DFT results

crystal	symmetry	functional	volume per atom [A^3/atom]	experiment
Nb3AsTe3	P63/m	DFT-r2SCAN	24.4	-
double perovskite Ba2LuNbO6	-	DFT-r2SCAN	14.7	-
Ca2BN2Cl	Pnma	DFT-r2SCAN	16.9	volume 16.94 Å³/atom (diffraction)
triclinic stannic pyrophosphate	#2	DFT-r2SCAN	13.6	SnP2O7 (Pa-3): volume 14.04 Å³/atom (diffraction)
rhombohedral NiSc7Cl12	#148	DFT-r2SCAN	23.1	-
alpha-Cs3Sb2Cl9	P-3m1	r2SCAN+rVV10	32.1	Cs3Sb2Cl9 (P321): volume 33.68 Å³/atom (diffraction)
orthorhombic CuRhGeS4	#74	DFT-r2SCAN	17.3	-
MnTi(BO3)2	R-3	r2SCAN+U	9.6	-
orthorhombic Ag2HgGeTe2S2	#42	r2SCAN+rVV10	27.1	-
hexagonal SnNb3O6	#193	DFT-r2SCAN	14.1	-
Ag2CdO4	I41/a	DFT-r2SCAN	12.4	-
orthorhombic Pb3SnTe4	#31	r2SCAN+rVV10	39.7	-